Simulation summary

1. tetragonal Sn5AuP4 (space group I4/mmm), (100) face, 5.9 Å film: HSE06 calculated band gap 0.00 eV
2. B2 CuBe, (110) face, 9.4 Å film: HSE06 calculated band gap 0.00 eV
3. rhombohedral BiInSe2 (space group R3m), (11-20) face, 4.2 Å film: HSE06 calculated band gap 2.21 eV
4. YIrPtSi2 (space group P4/nmm), (100) surface, 10.2 Å film: r2SCAN calculated band gap 0.00 eV
5. triclinic NbTa4Ti2 (space group P-1): HSE06 calculated band gap 0.00 eV
6. monoclinic V3S4 (space group C2/m), (110) face, 6.1 Å film: LDA (remark: not the ground state) calculated band gap 0.00 eV
7. monoclinic HfSSe (space group C2/m), two-dimensional crystal, 3 layers: LDA calculated band gap 0.59 eV
8. tetragonal NiBa2N2 (space group I4/mmm), (001) face, 18.9 Å film: HSE06 (remark: doubtful) calculated band gap 1.26 eV
9. trigonal Al6CuNiPt2 (space group P3m1), (11-20) face, 4.1 Å film: LDA calculated band gap 0.00 eV
10. chalcopyrite CuGaSe2 (space group I-42d), (110) surface, 4.0 Å film: LDA calculated band gap 2.00 eV [measured: bulk CuGaSe2 (chalcopyrite, I-42d): band gap = 1.68 eV]
11. tetragonal NiRhCaSi2 (space group I-4m2), (100) face, 4.0 Å film: MS-B86bl calculated band gap 0.00 eV
12. Li3Sb (space group Immm): HSE06 calculated band gap 1.18 eV [measured: Li3Sb (α, Na3As type, P63/mmc): band gap = 1.0 eV (thermal gap, approximate)]
13. tetragonal GaGe2Bi (space group I-42d), (110) face, 6.4 Å film: HSE06 calculated band gap 0.00 eV
14. tetragonal Rh3MnHf4 (space group P4/mmm): HISS calculated band gap 0.00 eV
15. tetragonal GdCsTe4 (space group P4/nbm), (100) face, 6.8 Å film: PBEsol+U+SOC calculated band gap 0.76 eV
16. orthorhombic InRh3Mg2 (space group Cmmm), (010) face, 13.2 Å film: PBEsol calculated band gap 0.00 eV
17. monoclinic PdAg3PtNb (space group Pm): HSE06 calculated band gap 0.00 eV
18. rhombohedral AlZn3Y4 (space group R-3m), (10-10) face, 4.3 Å film: LDA calculated band gap 0.00 eV
19. tetragonal ScAsTe (space group P4/nmm), (100) face, 7.8 Å film: HSE06 calculated band gap 0.00 eV
20. Sn2HgS3 (space group I4/mmm), (100) surface, 7.9 Å film: r²SCAN+SOC calculated band gap 1.53 eV
21. orthorhombic Au5Ta (space group Amm2), (010) face, 8.4 Å film: HSEsol calculated band gap 0.00 eV
22. SrCu2AsSb (space group P4/nmm), (100) surface, 6.6 Å film: HSEsol calculated band gap 0.00 eV
23. YBiV2O8 (space group I-4m2): HSE12+SOC calculated band gap 4.42 eV [measured: Bi0.5Y0.5VO4 (alloy, I41/amd): band gap = 2.7 eV (diffuse reflectance onset)]
24. InSrP, (100)-oriented slab, about 7 Å thick (on the ordered crystal's own axes): BEEF-vdW calculated band gap 0.00 eV